Calculated properties

Task: estimate the LDA result for Ge₂IrPt₃Si₂ [Pm, #6] (remark: doubtful: it includes the strain energy of another functional's geometry).
Answer: heat of formation -0.61 eV atom⁻¹

Q: What does revTPSS give for Hg₂O₃Te [Pma2, #28]?
A: The average electron effective mass is 0.66 mₑ.

Task: estimate the PBE+U result for NaO₈Se₂V [C2/m, #12].
Answer: magnetic moment per atom 0.00 Bohr magnetons per atom

Task: estimate the revPBE result for Mn3Ge [Pm-3m] (on the lattice of Ni3Ge).
Answer: average DOS within approximately ±0.2 eV of the Fermi level 1.032 states/eV per atom, Fermi-surface average of vF 2.031 10⁵ m/s, DOS spin polarization near EF 54.96 % and largest local magnetic moment (spin contribution) 1.727 μB
Measurements on Mn3Ge (P63/mmc) find an ordered moment of 2.5 μB (for Mn, roughly, at 100 K, by neutron diffraction, on a powder).

Q: What does GFN1-xTB (tight binding) give for W4SSe7 [Pm] (-0.5% biaxial strain in the (001) plane)?
A: The direction-averaged hole mass mh (harmonic mean) is 0.840 mₑ, the strain energy Es is 0.596 meV/atom and the mean in-plane normal stress in the tension-positive convention is -1.050 GPa.

Q: What does r2SCAN+SOC give for a freestanding sheet of S₂Sn?
A: The calculated band-gap energy is 1.97 eV.

Q: What does LDA give for luzonite-type As₄Ga₃In (-2.4% equibiaxial strain in (001)) (remark: doubtful: it includes the strain energy of another functional's geometry)?
A: The strain energy Es is 6.169 meV/atom.

Task: estimate the PET-MAD-S 1.6 (machine-learned potential) result for La₄O₄S₃Te [Cm, #8] (+0.5% equibiaxial strain in (100)).
Answer: volume per atom 20.5 Å^3/atom

Q: What does PBEsol0 give for F₃MnNa [Pm3̄m, #221] (remark: not the ground state)?
A: The magnetic moment per atom is 1.00 Bohr magnetons per atom.

Q: What does LDA give for B₂HfZr [P4/mmm, #123] (with the lattice vectors of HfZrC₂)?
A: The average DOS within approximately ±0.2 eV of the Fermi level is 0.508 states/eV per atom and the Fermi-surface average of vF is 6.949 10⁵ m/s.

Task: estimate the r2SCAN+SOC result for Rh₂Th [P6₃/mmc, #194] (under an applied pressure of 1.5 GPa).
Answer: average DOS within approximately ±0.2 eV of the Fermi level 0.246 states/eV per atom

Q: What does r²SCAN give for α-quartz GeO₂?
A: The calculated direct band gap is 4.151 eV.
In experiments on it, the band gap is 6.6 eV (hexagonal, quartz type).

Task: estimate the rev-vdW-DF2 result for S₅SeSn₆ [Amm2, #38].
Answer: heat of formation -0.57 eV atom⁻¹

Q: What does PBE give for MoRu₆W [P6̄m2, #187] (uniaxial strain ε = +2% along [0001])?
A: The mean transverse normal strain is -0.464 %.

Task: estimate the r²SCAN result for W2Mo2S7Se [Pm] (-1.5% biaxial strain in the (001) plane) (remark: doubtful).
Answer: average electron effective mass 0.59 mₑ

Q: What does r²SCAN give for Al₄As₃P [P4̄m2, #115]?
A: The heat of formation is -0.66 eV atom⁻¹.